Crystal & Symmetry & System & Theory & Remark & Result & measured \\
\hline
SnPbGe2 & P-4m2 & -1% biaxial strain in the (110) plane & PBEsol & - & average volume per atom 29.6 A^3/atom & - \\
WAl12 & Im-3 & - & revTPSS & - & average volume per atom 16.4 A^3/atom & - \\
B2 MgAg & - & +1.5% biaxial strain in the (001) plane & TPSS & - & average volume per atom 18.3 A^3/atom & unstrained MgAg (Pm-3m): volume = 18.00 Å³/atom (diffraction) \\
Pb3Zr2O7 & I4/mmm & - & r2SCAN+rVV10 & - & hole effective mass (harmonic mean over directions) 0.554 m_e & - \\
zinc-blende NbN & - & - & PBE & - & crystal density 6.556 g/cm3; mean nearest-neighbor separation 2.064 Å; unit-cell edge length a 4.767 Å; smallest separation between any niobium atom and another atom 2.064 Å & NbN (phase not stated): density = 8470 kg/m³ \\
KAlZr2O6 & Fm-3m & - & MACE-MPA-0 (machine-learned potential) & - & bulk modulus 138 GPa & - \\
wurtzite SiC & - & started as wurtzite & revTPSS & doubtful: it includes the strain energy of another functional's geometry & ΔHf -0.36 eV per atom & SiC (phase not stated): formation enthalpy = -67 kJ/mol (298 K) \\
Au & Fm-3m & - & PBEsol & - & average volume per atom 17.0 A^3/atom & volume = 16.88 Å³/atom (293 K, diffraction) \\
Mn2Co3Pt3 & P-4m2 & - & MACE-MPA-0 (machine-learned potential) & - & Hill shear modulus 93.57 GPa; modulus of elasticity (Hill average) 243.3 GPa; elastic stiffness c11 277.8 GPa; elastic stiffness c12 171.8 GPa; elastic stiffness c13 158.8 GPa; elastic stiffness c33 293.3 GPa & - \\
Na3V6N11 & P4bm & +3.6% biaxial strain in the (100) plane & r2SCAN0 & - & theoretical smallest direct gap 2.794 eV & - \\
IrPtNi2Si4 & Pm & - & PBEsol & - & unit-cell edge length a 5.237 Å; length of lattice vector b 3.449 Å; lattice parameter c 5.881 Å; crystal density 9.646 g/cm3; mean nearest-neighbor separation 2.335 Å; conventional unit cell angle β 90.18 ° & - \\
HfTiZr2O8 & P-42m & -1.5% uniaxial strain along [001] & r2SCAN & doubtful & hole effective mass (harmonic mean over directions) 2.453 m_e & - \\
Ti2Ru3RhAl2 & P4/mmm & +2% biaxial strain in the (001) plane, other dimensions held & r2SCAN & - & N(E) within ~0.2 eV of EF 0.335 states/eV per atom; average in-plane stress (σxx + σyy)/2 (tensile > 0) 9.667 GPa & - \\
Sn5C4Ge & R3m & - & rev-vdW-DF2 & - & ΔHf 0.76 eV per atom & - \\
HfVRe & Imma & +1.5% shear strain between [001] and [100] & PBEsol & - & N(E) within ~0.2 eV of EF 0.510 states/eV per atom; total energy per atom referenced to zero strain 1.203 meV atom⁻¹; σ_shear 1.587 GPa & - \\
Y3ScCu4 & Im-3m & -1% biaxial strain in the (111) plane & r2SCAN & - & unit-cell edge length a 6.793 Å; crystal density 5.995 g/cm3; mean nearest-neighbor separation 2.930 Å; distance from scandium to the closest atom in its first coordination shell 2.930 Å; longest Sc bond length in the first coordination shell 2.978 Å; strain along the (111) plane normal 0.831 % & - \\